{"compound": "CoCuSn2", "space_group": "P-3m1, no. 164", "method": "PET-OMat-S (machine-learned potential)", "C44 [GPa]": 51.63, "Poisson's ratio (Voigt–Reuss–Hill average)": 0.336, "longitudinal wave speed cL in a polycrystal [km/s]": 4.158, "aggregate shear-wave velocity VS [km/s]": 2.065, "Debye characteristic temperature from elastic data [K]": 262.8}
{"compound": "ordered Ba0.5Sr0.5AuSi2P3", "space_group": "Pm, no. 6", "method": "PBEsol", "B0 [GPa]": 43}
{"compound": "PdAg2Br6", "space_group": "P-31m, no. 162", "method": "PBEsol", "Voigt–Reuss–Hill shear modulus [GPa]": 10.85, "Young's modulus (Voigt–Reuss–Hill average) [GPa]": 30.50, "C11 [GPa]": 67.95, "C12 [GPa]": 43.85, "C13 [GPa]": 47.69, "C33 [GPa]": 72.40}
{"compound": "In3GaS3Se3", "space_group": "R3", "system": "-3% biaxial strain in the (0001) plane, other dimensions held", "method": "r2SCAN", "remark": "without LO-TO splitting", "highest Γ-point phonon frequency [cm⁻¹]": 322}
{"compound": "Au3VSSe3", "space_group": "R3m, no. 160", "method": "PET-OMAD-S+D3(BJ) (machine-learned potential)", "cell volume per atom [Å³ per atom]": 24.4}
{"compound": "LuRu2RhB2", "space_group": "Cmmm, no. 65", "method": "PBEsol", "formation energy per atom [eV/atom]": -0.57}
{"compound": "B-tantalum pentoxide", "space_group": "C2/c, no. 15", "system": "at 9 gigapascals", "measured": "Ta2O5 (Amm2) at ambient pressure: band gap = 4.0 eV (powder, diffuse reflectance)", "method": "HISS", "calculated min. direct gap [eV]": 5.846}
{"compound": "NbMo4", "space_group": "R-3m, no. 166", "system": "using the VMo4 cell parameters", "method": "LDA", "density of states N(E) averaged over approximately EF ± 0.2 eV [states/eV per atom]": 0.497}